[HSE06+D3] Na9H4F5 (Pmmn): calculated smallest valence-to-conduction band separation at the same k-point = 5.65 eV, crystal density = 2.34 g/cm³, decomposition energy (negative if stable) = 4 meV per atom
[DFT-HSE06] Na5Zr2F13 (C2/m): calculated smallest valence-to-conduction band separation at the same k-point = 8.61 eV
[DFT-HSE06] K2VO2F3 (Pnma): calculated smallest valence-to-conduction band separation at the same k-point = 4.79 eV
[DFT-HSE06] SrTe (strontium telluride) (P6_3/mmc): calculated smallest valence-to-conduction band separation at the same k-point = 2.91 eV [measured: SrTe (Fm-3m): smallest direct gap = 3.6 eV (optical spectroscopy)]
[DFT-HSE06] In2TaBrF6 (P-3): calculated smallest valence-to-conduction band separation at the same k-point = 2.70 eV
[DFT-HSE06] zinc blende boron phosphide: calculated smallest valence-to-conduction band separation at the same k-point = 4.35 eV, crystal density = 3.00 g/cm³, decomposition energy (negative if stable) = -303 meV per atom [measured: density = 2.97 g/cm³ (cubic, theoretical density); BP (F-43m): smallest direct gap = 4.25 eV (film, photo- and electroreflectance)]
[DFT-HSE06] CuH (copper(I) hydride) (P6_3mc): calculated smallest valence-to-conduction band separation at the same k-point = 2.43 eV
[r2SCAN+rVV10] RaSrNH (R-3m): calculated smallest valence-to-conduction band separation at the same k-point = 2.18 eV
[DFT-HSE06] NaZn2ScO4 (R-3m): calculated smallest valence-to-conduction band separation at the same k-point = 3.75 eV, crystal density = 4.61 g/cm³, decomposition energy (negative if stable) = 16 meV per atom
[DFT-r2SCAN] MgCdGeSe4 (Pnma): calculated smallest valence-to-conduction band separation at the same k-point = 1.34 eV
[DFT-HSE06] KCuZrS3 (Cmcm): calculated smallest valence-to-conduction band separation at the same k-point = 1.51 eV [measured: optical gap = 1.4 eV (at an unstated temperature, by diffuse reflectance, on a powder)]
[DFT-HSE06] Ba3Ge2O4Te3 (R3m): calculated smallest valence-to-conduction band separation at the same k-point = 2.38 eV [measured: band gap = 2.08 eV (trigonal)]
[DFT-r2SCAN] NaGaS (Cmcm): calculated smallest valence-to-conduction band separation at the same k-point = 0.35 eV
[DFT-HSE06] Cs2Cr2O7 (Cm): calculated smallest valence-to-conduction band separation at the same k-point = 4.09 eV
[DFT-HSE06] LaOBr2 (C2/m): calculated smallest valence-to-conduction band separation at the same k-point = 3.19 eV
[DFT-HSE06] BN (boron nitride) (P-6m2): calculated smallest valence-to-conduction band separation at the same k-point = 5.72 eV [measured: BN (hexagonal (layered), P63/mmc): smallest direct gap = 6.42 eV (film, 300 K, photocurrent excitation spectroscopy)]
[DFT-HSE06] CaIn2P2 (R-3m): calculated smallest valence-to-conduction band separation at the same k-point = 1.17 eV
[DFT-HSE06] AlAsF6 (R-3): calculated smallest valence-to-conduction band separation at the same k-point = 6.46 eV
[DFT-HSE06] LiMgBr3 (R-3): calculated smallest valence-to-conduction band separation at the same k-point = 5.60 eV
[r2SCAN+rVV10] PbICl (lead chloride iodide) (P4/nmm): calculated smallest valence-to-conduction band separation at the same k-point = 3.07 eV
[DFT-HSE06] MgGa2Ge2O8 (P2_1/c): calculated smallest valence-to-conduction band separation at the same k-point = 4.98 eV, crystal density = 4.35 g/cm³
[DFT-HSE06] Cs2TlSbI6 (R-3): calculated smallest valence-to-conduction band separation at the same k-point = 1.53 eV
[DFT-HSE06] K2MgTiO4 (P2/m): calculated smallest valence-to-conduction band separation at the same k-point = 4.11 eV, crystal density = 3.57 g/cm³, decomposition energy (negative if stable) = 159 meV per atom
[HSE06+D3] Mg2TeI2 (R-3m): calculated smallest valence-to-conduction band separation at the same k-point = 3.22 eV, crystal density = 4.90 g/cm³, decomposition energy (negative if stable) = 12 meV per atom